Calculations on ordered SnS₁.₈Se₀.₂ in P3m1, trigonal with PBE+D3(BJ) yield an atomic volume of 22.8 Å³ per atom.

With DFT (PBEsol), we obtain for cadmium pyroarsenate in Fd-3m, cubic an atomic volume of 10.8 Å³ per atom. Measurements on Cd2As2O7 (C2/m) find a volume of 13.55 Å³/atom (293 K, diffraction).

Calculations on Cd1 Pb1 Se1 Te1 in Amm2, orthorhombic (pressure: 4 GPa) with DFT (PBE) yield an atomic volume of 28.3 Å³ per atom.

Calculations on Fe2 O6 Pb1 Sn1 in R3, rhombohedral with DFT (PBE) yield an atomic volume of 12.4 Å³ per atom.